Within HSE06 hybrid DFT, hexagonal Be$_{3}$Mo$_{4}$S$_{11}$ (P$\bar{6}$) is found to have a computed E$_{g}$^dir of 2.42 eV.
Rb2AuBr4 (P2/m) was studied in HSE06 hybrid DFT, where its computed E$_{g}$^dir equals 0.79 eV.
orthorhombic Li$_{2}$CuN (Cmcm) was studied in HSE06 hybrid DFT, where its computed E$_{g}$^dir equals 1.13 eV.
hexagonal barium monosulfide (P6$_{3}$/mmc) was studied in HSEsol, where its computed E$_{g}$^dir equals 3.17 eV, its ρ equals 4.40 g/cc and its energy above the lowest-energy combination of other phases equals 37 meV/atom. As measured, BaS (NaCl structure, Fm-3m) has a smallest direct gap of 3.94 eV (2 K, at X). As measured, BaS (cubic, Fm-3m) has a density of 4.25 g/cm³ (298 K).
monoclinic Ag$_{3}$F$_{8}$ (C2/m) was studied in HSE06 hybrid DFT, where its computed E$_{g}$^dir equals 1.04 eV.
Within HSE06 hybrid DFT, ZnBe2N2 (I4/mmm) is found to have a computed E$_{g}$^dir of 4.04 eV, a ρ of 3.67 g/cc and an energy above the lowest-energy combination of other phases of 58 meV/atom.
Within GGA-PBE, β-MnO2 (P42/mnm) is found to have a computed E$_{g}$^dir of 0.37 eV. As measured, it has a band gap of 0.26 eV (powder).
Within HSE06 hybrid DFT, Rb3SBr (R3c) is found to have a computed E$_{g}$^dir of 2.35 eV.